Calculated properties

Calculations on Al₂BP₂As (P3m1) with MS-PBEl yield a calculated widest gap near the Fermi level of 1.418 eV and a calculated gap between filled and empty levels of 1.418 eV.

With DD-r2SCANH, we obtain for Se incorporated on the Br sublattice (Se_Br) in actinium oxybromide (P4/nmm) (Se doping level: 25%) a calculated widest gap near the Fermi level of 3.277 eV, a calculated gap between filled and empty levels of 2.020 eV, a net spin moment of the cell of 1 μB and a largest spin moment on one atom of 0.706 μB.

With GGA-PBEsol, we obtain for ordered Hg₀.₂₅Zn₀.₇₅Te (Pmm2) a calculated widest gap near the Fermi level of 0.580 eV and a calculated gap between filled and empty levels of 0.580 eV.

Calculations on double perovskite LiLa₂MoO₆ with r²SCAN yield a calculated widest gap near the Fermi level of 2.244 eV and a calculated gap between filled and empty levels of 0.286 eV.

Calculations on Mg incorporated on the Bi sublattice (Mg_Bi) in a sheet of Bi₂In₂Sb₂Te₉ (substituted fraction x = 1/4) with vdW-DF-cx yield a calculated widest gap near the Fermi level of 0.392 eV and a calculated gap between filled and empty levels of 0.000 eV.

With r²SCAN, we obtain for As substituting for S (site 5 of 8) in HgZn3S4 (Pm) (1 in 16) (remark: doubtful: the moment doesn't fit the electron count, so bands are partly filled on this k-mesh) a calculated widest gap near the Fermi level of 0.942 eV and a calculated gap between filled and empty levels of 0.000 eV.

With HSE06, we obtain for P incorporated on the S sublattice (P_S) (site 7 of 8) in ordered Mg₀.₂₅Zn₀.₇₅S (P3m1) (substituted fraction x = 1/24) a calculated widest gap near the Fermi level of 2.458 eV, a calculated gap between filled and empty levels of 0.000 eV, a net spin moment of the cell of 1 μB and a largest spin moment on one atom of 0.320 μB. Measurements on Mg0.25Zn0.75S (alloy, P63mc) find a band gap of 3.95 eV (film, 300 K, optical transmission).

Calculations on rutile germanium dioxide (P4₂/mnm) with HSE06 yield a calculated widest gap near the Fermi level of 3.820 eV and a calculated gap between filled and empty levels of 3.820 eV. In the lab, it shows a band gap of 4.68 eV (rutile, 10 K, optical absorption).

Calculations on P incorporated on the Se sublattice (P_Se) in ordered CdSe₀.₄Te₀.₆ (Cm) (substituted fraction x = 1/6) with GGA-PBEsol yield a calculated widest gap near the Fermi level of 0.467 eV and a calculated gap between filled and empty levels of 0.000 eV. In the lab, undoped CdSe0.4Te0.6 (alloy) shows a band gap of 1.32 eV (minimum of gap versus composition).

Calculations on a neutral Al vacancy (site 1 of 2) in GaAl3N4 (I-42m) (40-atom cell) with DD-r2SCANH yield a calculated widest gap near the Fermi level of 2.232 eV, a calculated gap between filled and empty levels of 2.088 eV, a net spin moment of the cell of 3 μB and a largest spin moment on one atom of 0.499 μB. In the lab, Al0.75Ga0.25N (alloy, wurtzite, P63mc) shows a band gap of 5.25 eV (film, 300 K, deep-UV photoluminescence).

Calculations on Ta incorporated on the Al sublattice (Ta_Al) in aluminum antimonide (substituted fraction x = 1/27) with DD-RSH-CAM yield a calculated widest gap near the Fermi level of 1.158 eV, a calculated gap between filled and empty levels of 1.158 eV, a net spin moment of the cell of 2 μB and a largest spin moment on one atom of 1.261 μB. In experiments on undoped AlSb (F-43m), the band gap is 1.6 eV.

Calculations on neutral antisite Te on the Se sublattice (Te_Se) in LaAgSeTe (P2₁/c) (calculated in a cell of 32 atoms) with r2SCAN+D4 yield a calculated widest gap near the Fermi level of 0.908 eV and a calculated gap between filled and empty levels of 0.908 eV.

With r²SCAN, we obtain for Cd incorporated on the Mo sublattice (Cd_Mo) in scheelite-type barium molybdate (I4₁/a) (substituted fraction x = 1/4) (remark: doubtful) a calculated widest gap near the Fermi level of 2.379 eV. Experimentally, undoped BaMoO4 (scheelite, I41/a) has an optical gap of 4.3 eV (powder, solid-state synthesis at 900 C, crystallite size 154 nm, UV-Vis absorption).

With mBEEF, we obtain for Zn substituting for Cr in CrSbSe3 (Pnma) (1 in 8) a calculated widest gap near the Fermi level of 0.979 eV and a calculated gap between filled and empty levels of 0.000 eV. Experiment gives undoped CrSbSe3 (Pnma) a band gap of 0.7 eV (polycrystal, resistivity against temperature).

Calculations on neutral Ar at an interstitial site (Arᵢ) in LaNiO₆At (P312) (calculated in a cell of 27 atoms) with r²SCAN (remark: doubtful) yield a calculated widest gap near the Fermi level of 0.532 eV.

With optB88-vdW, we obtain for Ba incorporated on the Rb sublattice (Ba_Rb) in Rb₂ZrBr₆ (I4/m) (substituted fraction x = 1/8) a calculated widest gap near the Fermi level of 2.813 eV and a calculated gap between filled and empty levels of 0.000 eV.

Calculations on Ti incorporated on the Te sublattice (Ti_Te) (site 4 of 5) in Ga₇Te₁₀ (R32) (substituted fraction x = 1/20) with HISS yield a calculated widest gap near the Fermi level of 1.277 eV and a calculated gap between filled and empty levels of 1.277 eV.

Calculations on Cs₄HBr₃ (Cmmm) with DD-RSH-CAM yield a calculated widest gap near the Fermi level of 5.929 eV and a calculated gap between filled and empty levels of 5.929 eV.

With HSE06, we obtain for the neutral Hf vacancy (V_Hf) in Hf₂Pt₂AlSb (Fdd2) (calculated in a cell of 24 atoms) a calculated widest gap near the Fermi level of 0.909 eV and a calculated gap between filled and empty levels of 0.000 eV.

Calculations on Ge substituting for In (site 2 of 2) in In4GaAlN6 (R3) (1 in 8) with HSE06 yield a calculated widest gap near the Fermi level of 1.089 eV and a calculated gap between filled and empty levels of 0.000 eV.

With HSE06, we obtain for Zn incorporated on the vanadium sublattice (Zn_V) in MgVO₃ (Cmcm) (Zn doping level: 12.5%) (remark: doubtful) a calculated widest gap near the Fermi level of 1.211 eV.

With HSE06, we obtain for Cs incorporated on the Rb sublattice (Cs_Rb) in RbK₂TeH (P4/mmm) (Cs doping level: 25%) a calculated widest gap near the Fermi level of 3.357 eV and a calculated gap between filled and empty levels of 3.357 eV.

Calculations on Sc substituting for Mg in CaMgRuH6 (F-43m) (1 in 8) with HSE06 yield a calculated widest gap near the Fermi level of 3.916 eV and a calculated gap between filled and empty levels of 0.000 eV.

Calculations on the neutral As vacancy (V_As) (site 3 of 3) in InGa₅As₃Sb₃ (Pmm2) (calculated in a cell of 24 atoms) with HSE06 yield a calculated widest gap near the Fermi level of 0.210 eV and a calculated gap between filled and empty levels of 0.000 eV.